DFT results

the study of a defect (r2SCAN, against HSE06's band edges) gives a Ge<sub>i</sub> center in Cu<sub>2</sub>CdSnSe<sub>2</sub>S<sub>2</sub> [C2] a formation energy of the defect with the Fermi level at mid-gap, under growth conditions that favour it of 2.50 eV and an interstitial formation energy at mid-gap (elemental reference) of 2.26 eV.

r2SCAN meta-GGA gives a (1 0 5) slab of Sc<sub>4</sub>Ir<sub>3</sub>Zn [I4/mmm] a γ<sub>surf</sub> of 1.78 J m-2.

HSE06 with spin-orbit coupling where it matters, at 300 K predicts that BaCu<sub>2</sub>Te<sub>2</sub> [Pnma] has a hole density-of-states effective mass (HSE06) of 0.44 mₑ.

r2SCAN+rVV10 gives CuCrAs2S6 [P21/c] (remark: the magnetic order is undecided) a maximum local magnetic moment of 2.75 Bohr magnetons, a magnetization of 0.17 T and an energy gain of the FM state over the most stable alternative spin configuration of 0.0 meV per magnetic atom.

r2SCAN meta-GGA gives the (110) surface of ZrTiCu [I4mm] a γ<sub>surf</sub> of 1.98 J m-2.

PBE0 predicts that CuSi15N32 [R-3] has a theoretical density of 4.45 g cm⁻³ and an energy relative to competing phases of 437 meV per atom.

r2SCAN meta-GGA gives Li3CuMg8In4S16 [Cm] an atomic volume of 22.6 Å³/atom.

r2SCAN+U gives copper metaborate CuB2O4 (remark: the magnetic order is undecided) a maximum local magnetic moment of 0.73 Bohr magnetons, a magnetization of 0.13 T and an energy gain of the FM state over the most stable alternative spin configuration of -3 meV per magnetic atom.

r2SCAN+rVV10 predicts that K<sub>5</sub>CuO<sub>2</sub>S [P4/mmm] has an elongation of the equilibrium crystal shape of 1.29, a flatness of the equilibrium crystal habit of 1, a dominant facet family's share of the equilibrium crystal shape (ECS) area of 59 %, an area-weighted mean surface energy from the Wulff construction of 0.39 J m-2, an energy of formation for a particle 5 nanometres in size of -1.149 eV atom⁻¹ and a sphericity of the equilibrium crystal shape of 0.888.

r2SCAN+rVV10 gives a (1 3 1) slab of In<sub>2</sub>Zr<sub>3</sub>Te<sub>6</sub> [C2/m] a γ<sub>surf</sub> of 0.37 J m-2.

r2SCAN meta-GGA gives NiCuSb<sub>2</sub> [P-3m1] a theoretical density of 8.31 g cm⁻³, an energy relative to competing phases of 15 meV per atom, a cohesive energy (E<sub>coh</sub>) of 3.52 eV atom⁻¹ and a N(E<sub>F</sub>) of 0.35 per eV per atom.

As measured, InSb (F-43m) has a formation enthalpy of -30.5 kJ/mol. DFT-LDA gives InSb a heat of formation of -0.09 eV atom⁻¹.

r2SCAN meta-GGA gives Hf<sub>5</sub>RhSb<sub>2</sub> [I4/mcm] a theoretical density of 12.40 g cm⁻³, an energy relative to competing phases of 57 meV per atom, a cohesive energy (E<sub>coh</sub>) of 5.94 eV atom⁻¹ and a N(E<sub>F</sub>) of 0.93 per eV per atom.

r2SCAN meta-GGA predicts that half-Heusler MgNiSb [F-43m] (temperature: 300) has a fractional four-phonon contribution to the inverse lifetime of heat-carrying phonons at 300 K from Boltzmann transport theory at the r2SCAN level of 5.7 % and a Λ at κ<sub>cum</sub>/κ<sub>L</sub> = 0.5 (r2SCAN phonon BTE, 300 K) of 38.6 nm.

In the lab, Ba2BiNbO6 (double perovskite, R-3) shows a band gap of 2.8 eV (film, 300 K, UV-vis-NIR absorption). DD-r2SCANH with spin-orbit coupling gives Ba<sub>2</sub>BiNbO<sub>6</sub> [R-3] a calculated VBM–CBM gap of 3.23 eV.

r2SCAN+rVV10 predicts that AgHg<sub>2</sub>BSe<sub>4</sub> [Pmn2<sub>1</sub>] has a total magnetic moment per atom of 0.00 μB per atom.

r2SCAN meta-GGA gives a (0 1 3) slab of ScIrCu [Imma] a work function φ of 4.10 eV.

r2SCAN meta-GGA predicts that Pd<sub>2</sub>Cu [Immm] has an atomic volume of 13.9 Å³/atom.

HSEsol predicts that ordered MgTe<sub>0.5</sub>S<sub>0.5</sub> [I-42d] has a total magnetic moment per atom of 0.00 μB per atom.

r2SCAN+rVV10 predicts that IrNb<sub>9</sub>S<sub>20</sub> [P-1] has a shear modulus of 29 GPa and an elastic modulus of 72 GPa.

HSE06 hybrid DFT gives Na<sub>24</sub>Er<sub>7</sub>LuBr<sub>48</sub> [P-1] (remark: 4f levels left out) a calculated VBM–CBM gap of 5.58 eV.

PET-MAD gives a (1 0 2) slab of Cu<sub>3</sub>Be [P4/mmm] an adsorption energy of intact H<sub>2</sub>O from a machine-learned potential, with geometries optimized by the same potential of -0.52 eV.

r2SCAN meta-GGA predicts that CaZn2Sb2 [P-3m1] has a bulk modulus of 50 GPa.

r2SCAN meta-GGA predicts that InSb<sub>3</sub>Se<sub>6</sub> [P2<sub>1</sub>/m] has a bulk modulus of 19 GPa.